Formula, Space group, System, experimental value, Method, Remark, Result
MoSiO4(100), "Cmmm, #65", 9.5 Å film, -, DFT-PBE, -, vacuum work function 6.2 eV
Pb3HgSeTe3, Amm2, -, -, MACE-MPA-0 (machine-learned potential), without LO-TO splitting, ω_max(Γ) 125 1/cm
Pd3Cu, I4/mmm, "neutral C interstitial, 32-atom cell", -, DFT (LDA), doubtful, N(E) within ~0.4 eV of E_F 0.856 states/eV per atom
ordered Sn0.5Ge0.5(110), "F-43m, #216", "6.5 Å film, hydrogen-capped", -, DFT-PBEsol, -, theoretical direct band gap 1.203 eV
LiAgTa2Te6, "C2/m, #12", -, -, revPBE, -, N(E) within ~0.4 eV of E_F 0.232 states/eV per atom
LuIn3Al4O12, "R3, #146", -, -, DFT-PBEsol, -, formation enthalpy -2.6 eV/atom
CdSb-type zinc monoarsenide(001), -, 11.5 Å film, -, HSE06@PBE, -, theoretical direct band gap 1.272 eV
WNbSe2Te2, P3m1, -, -, optB88-vdW, -, N(E) within ~0.4 eV of E_F 0.462 states/eV per atom
manganese phosphide (MnP), "Pnma, #62", "(001) face, 11.6 Å film", -, DFT-PBEsol, doubtful, mean nearest-neighbour (NN) spacing 2.234 angstrom; slab thickness between the outermost nuclei 10.84 angstrom; smallest interatomic separation 2.221 angstrom
NiCu4, C2/m, "(001) surface, 10.9 Å film", -, DFT-PBE, -, vacuum work function 4.5 eV
zincblende gallium antimonide(110), -, 6.6 Å film, -, PET-MAD-S 1.6 (machine-learned potential), -, specific surface energy 0.6 J m-2
ordered Ge0.875Si0.125, "P3m1, #156", "neutral vacant germanium site (VGe) (site 1 of 7), 32-atom cell, Si-rich", -, PET-MAD-S 1.6 (machine-learned potential), -, formation energy E_f 2.8 eV
W3Se4S2, -, sheet, -, PET-OMat-S (machine-learned potential), -, maximum phonon frequency at Γ (simulation cell) 385.8 1/cm
NiPO3, "C2/m, #12", "2D sheet, 2 layers", -, HSEsol, not the ground state, EA 4.9 eV
SnGe2SeTe2, P3m1, "(11-20) surface, 8.3 Å film", -, DFT-HSE06, -, theoretical electronic band gap 0.9 eV
HfSeTe, P3m1, "sheet, 2 layers", -, rev-vdW-DF2, -, N(E) within ~0.2 eV of E_F 0.185 states/eV per atom
ilmenite-type zinc metatitanate(0001), -, 18.4 Å film, bulk ZnTiO3 (R-3): band gap = 3.1 eV, DFT-PBEsol, -, theoretical electronic band gap 3.1 eV
Na2CoGaO4(010), "C2/m, #12", 7.3 Å film, -, DFT-HSE06, "doubtful: the step to a band edge, which was taken from another method's bands, may not hold here", theoretical electronic band gap 2.6 eV
Nb2WVO8(010), "Cmm2, #35", 6.8 Å film, -, DFT-r2SCAN, not the ground state, degree of spin polarisation around E_F -91.69 %; largest single-site spin moment (m_max) 1.728 Bohr magnetons
HfNbSe4, -, sheet, -, DFT-PBE, doubtful, N(E) within ~0.4 eV of E_F 0.446 states/eV per atom
ZrNbC2(11-20), "R-3m, #166", 4.8 Å film, -, DFT-r2SCAN, -, specific surface energy 3.4 J m-2
tetragonal iron telluride, "P4/nmm, #129", "neutral vacant iron site (VFe), 32-atom cell, Te-rich", -, rev-vdW-DF2, -, formation energy E_f 0.5 eV
germanium monosulfide (GeS), -, "neutral vacant sulfur site (VS) in a sheet, 32-atom cell", -, SCAN, doubtful, EA 3.8 eV
ordered In0.5Ga0.5Se, "R3m, #160", "2D sheet, 3 layers", -, revTPSS, doubtful, ionization potential (IP) 5.1 eV
PdSe2, Pa-3, "Au substituting for Pd, 1 in 8", -, DFT-PBE, -, substitution energy E_sub 0.9 eV
ZrTiS2Se2, "P3m1, #156", "arsenic-for-selenium substitution (AsSe) (next to 3 Ti), 25% As", -, PBE+D3(BJ), -, unit-cell parameter a 3.543 angstrom; lattice constant c 11.44 angstrom; average distance from the dopant site to its 3 nearest neighbors 2.638 angstrom; ΔV_atom/V_atom -2.327 %
zincblende cadmium sulfide, -, -, "formation enthalpy = -147.6 kJ/mol (powder, 298 K, oxide melt drop solution calorimetry)", rSCAN, doubtful: it includes the strain energy of another functional's geometry, formation enthalpy -0.8 eV/atom
PtAgCu2, "Pmm2, #25", -, -, DFT-PBEsol, -, N(E) within ~0.2 eV of E_F 0.359 states/eV per atom; mean Fermi speed 6.814 10⁵ m/s
MnFePtNi, "P4mm, #99", -, -, MACE-MPA-0 (machine-learned potential), -, G_VRH 80.74 GPa; Young's modulus E in the Hill approximation 210.4 GPa; C11 274.2 GPa; C12 75.21 GPa; C13 165.8 GPa; C33 277.7 GPa
Cr2VTe4(001), "C2/m, #12", 18.4 Å film, -, DFT-PBE, -, vacuum work function 4.7 eV
AlB2P2As, "P3m1, #156", -, -, HSE06@PBE, -, theoretical electronic band gap 1.2 eV
YTaBr2Cl6, P1, -, -, PET-OMat-S+D3(BJ) (machine-learned potential), -, atomic volume 29 Å³/atom